{"compound": "MgZn2-type Fe₂Sc", "system": "-3% (101̄0) biaxial strain", "method": "DFT-PBEsol", "magnetic moment per atom [μB/atom]": 0.71, "observed": "unstrained Fe2Sc (P63/mmc): net moment 0.967 μB/atom (at 4.2 K, by magnetometry)"}
{"compound": "1T-PtSe₂", "system": "(0001) biaxial strain, ε∥ = -2.25%, ε⊥ = 0", "method": "DFT (r2SCAN)", "computed band-gap energy [eV]": 0.00, "observed": "PtSe2 (1T, P-3m1): band gap 0.62 eV (film, bilayer, scanning tunneling spectroscopy)"}
{"compound": "Ni₂AuFe", "space_group": "Pmma", "method": "DFT-PBEsol", "density of states N(E) averaged over approximately EF ± 0.2 eV [states/eV per atom]": 0.931, "spin polarisation of the electronic states near the Fermi level [%]": -64.35, "maximum spin magnetic moment on a single atom [μB]": 2.947}
{"compound": "MgTiO3", "space_group": "P4mm", "method": "DFT-PBEsol", "volume [Å^3/atom]": 12.2, "observed": "MgTiO3 (R-3): volume 10.26 Å³/atom (diffraction)"}
{"compound": "In₂BrI", "space_group": "Cm", "system": "-1% (001) biaxial strain", "method": "DFT (LDA)", "E_strain [meV per atom]": 0.774, "average in-plane normal stress (+ tensile, − compressive) [GPa]": -0.385}
{"compound": "NiAl2", "space_group": "P-3m1", "system": "+0.5% biaxial strain in the (0001) plane", "method": "AM05", "remark": "doubtful", "Fermi velocity averaged over the Fermi surface [10⁵ m/s]": 5.779}
{"compound": "SiTi", "space_group": "I-4m2", "method": "DFT-PBE", "density of states N(E) averaged over approximately EF ± 0.2 eV [states/eV per atom]": 0.406, "Fermi velocity averaged over the Fermi surface [10⁵ m/s]": 4.012}
{"compound": "GaSc₃N₄", "space_group": "C2/m", "method": "DFT (r2SCAN)", "hole conductivity effective mass (directional harmonic mean) [m_0]": 0.489}